CsCl-type LuAg by WC => C44 51.07 GPa, VRH Poisson's ratio 0.320, speed of sound (longitudinal, polycrystalline) 3.643 km s⁻¹, speed of sound (shear waves, polycrystal) 1.874 km s⁻¹, Θ<sub>D</sub> (elastic) 225.1 K
ordered Hf<sub>0.4</sub>Zr<sub>0.4</sub>Ti<sub>0.2</sub>S<sub>2</sub> in R-3m by SevenNet-l3i5 (machine-learned potential) => C44 28.23 GPa
Zr<sub>3</sub>Sn<sub>3</sub>N<sub>8</sub> (zirconium tin nitride) in R3 by MACE-MPA-0 (machine-learned potential) => C44 23.07 GPa, VRH Poisson's ratio 0.385, speed of sound (longitudinal, polycrystalline) 4.805 km s⁻¹, speed of sound (shear waves, polycrystal) 2.082 km s⁻¹, Θ<sub>D</sub> (elastic) 278.0 K
FeGa<sub>2</sub>Se<sub>4</sub> (iron gallium selenide) in I-42m by PET-OMat-S (machine-learned potential) => C44 25.75 GPa, VRH Poisson's ratio 0.265, speed of sound (longitudinal, polycrystalline) 3.626 km s⁻¹, speed of sound (shear waves, polycrystal) 2.049 km s⁻¹, Θ<sub>D</sub> (elastic) 232.5 K
PbZnTe<sub>2</sub> (lead zinc telluride) in R-3m by PET-MAD-S 1.6 (machine-learned potential) => C44 22.85 GPa
Co-Cu compound CoCu<sub>2</sub> in P-3m1 by PET-OMat-S (machine-learned potential) => C44 50.73 GPa, VRH Poisson's ratio 0.325, speed of sound (longitudinal, polycrystalline) 5.163 km s⁻¹, speed of sound (shear waves, polycrystal) 2.629 km s⁻¹, Θ<sub>D</sub> (elastic) 388.9 K
In<sub>4</sub>NAsSb<sub>2</sub> in R3m by MACE-MPA-0 (machine-learned potential) => C44 12.18 GPa
MoGeSi in P4/mmm by SevenNet-l3i5 (machine-learned potential) => C44 85.72 GPa
Rh-Co-Al compound RhCo<sub>5</sub>Al<sub>6</sub> in P4/mmm by MACE-MPA-0 (machine-learned potential) => C44 132.3 GPa, VRH Poisson's ratio 0.254, speed of sound (longitudinal, polycrystalline) 7.249 km s⁻¹, speed of sound (shear waves, polycrystal) 4.161 km s⁻¹, Θ<sub>D</sub> (elastic) 602.3 K
Ti-Mo-Ru-Ir compound TiMoRu<sub>3</sub>Ir<sub>3</sub> in P4mm by MACE-MPA-0 (machine-learned potential) => C44 178.6 GPa, VRH Poisson's ratio 0.274, speed of sound (longitudinal, polycrystalline) 5.925 km s⁻¹, speed of sound (shear waves, polycrystal) 3.308 km s⁻¹, Θ<sub>D</sub> (elastic) 449.1 K
ordered Cd<sub>0.625</sub>Zn<sub>0.375</sub>S<sub>0.125</sub>Se<sub>0.875</sub> in R3m by Stillinger-Weber (force field) => C44 25.90 GPa
ordered Mg<sub>0.5</sub>Zn<sub>0.5</sub>GeO<sub>3</sub> in R3 by rigid-ion Morse (force field) => C44 59.97 GPa
LiFe2ZnAs2 in P4mm by MACE-MPA-0 (machine-learned potential) => C44 27.78 GPa
MnMgSe2 in R3m by MACE-MPA-0 (machine-learned potential) (remark: not the ground state) => C44 12.40 GPa, VRH Poisson's ratio 0.353, speed of sound (longitudinal, polycrystalline) 4.194 km s⁻¹, speed of sound (shear waves, polycrystal) 2.001 km s⁻¹, Θ<sub>D</sub> (elastic) 224.0 K
CdZrO<sub>3</sub> (cadmium zirconium oxide) in R3c by SevenNet-0+D3(BJ) (machine-learned potential) => C44 64.23 GPa, VRH Poisson's ratio 0.333, speed of sound (longitudinal, polycrystalline) 6.210 km s⁻¹, speed of sound (shear waves, polycrystal) 3.104 km s⁻¹, Θ<sub>D</sub> (elastic) 437.7 K
B<sub>2</sub>NP in P-6m2 by rev-vdW-DF2 (remark: doubtful) => C44 9.14 GPa, VRH Poisson's ratio 0.292
TaWCN in R3m by PET-MAD-S 1.6 (machine-learned potential) => C44 90.51 GPa, VRH Poisson's ratio 0.353, speed of sound (longitudinal, polycrystalline) 5.228 km s⁻¹, speed of sound (shear waves, polycrystal) 2.490 km s⁻¹, Θ<sub>D</sub> (elastic) 377.9 K
ordered Mg<sub>0.5</sub>Zn<sub>0.5</sub>O in P3m1 by MACE-MPA-0 (machine-learned potential) => C44 40.91 GPa, VRH Poisson's ratio 0.346, speed of sound (longitudinal, polycrystalline) 6.678 km s⁻¹, speed of sound (shear waves, polycrystal) 3.244 km s⁻¹, Θ<sub>D</sub> (elastic) 470.7 K
Hf-Zn-Al compound HfZn<sub>2</sub>Al in P4/mmm by PET-OMat-S (machine-learned potential) => C44 69.56 GPa, VRH Poisson's ratio 0.259, speed of sound (longitudinal, polycrystalline) 4.617 km s⁻¹, speed of sound (shear waves, polycrystal) 2.631 km s⁻¹, Θ<sub>D</sub> (elastic) 341.9 K
CdZnAsI in P3m1 by PET-MAD-S 1.6+D3(BJ) (machine-learned potential) => C44 8.49 GPa, VRH Poisson's ratio 0.292
YScAlN<sub>3</sub> (yttrium scandium aluminum nitride) in P3m1 by SevenNet-l3i5 (machine-learned potential) => C44 102.0 GPa, VRH Poisson's ratio 0.281, speed of sound (longitudinal, polycrystalline) 7.907 km s⁻¹, speed of sound (shear waves, polycrystal) 4.365 km s⁻¹, Θ<sub>D</sub> (elastic) 640.3 K
ordered Hf<sub>0.75</sub>Ti<sub>0.25</sub>SSe in P3m1 by PET-MAD-S 1.6+D3(BJ) (machine-learned potential) => C44 8.24 GPa
Mg5S3Se2 in R3m by PET-MAD-S 1.6 (machine-learned potential) => C44 16.10 GPa
α-Mg<sub>3</sub>Bi<sub>2</sub> in P-3m1 by PBEsol (remark: doubtful) => C44 15.04 GPa, VRH Poisson's ratio 0.322, speed of sound (longitudinal, polycrystalline) 3.260 km s⁻¹, speed of sound (shear waves, polycrystal) 1.672 km s⁻¹, Θ<sub>D</sub> (elastic) 183.3 K [experiment: longitudinal speed of sound = 3.12 km/s (polycrystal, resonant ultrasound spectroscopy), transverse speed of sound = 1.522 km/s (polycrystal, resonant ultrasound spectroscopy), Debye temperature = 175 K (single crystal, calorimetric, T^3 term of low-temperature heat capacity)]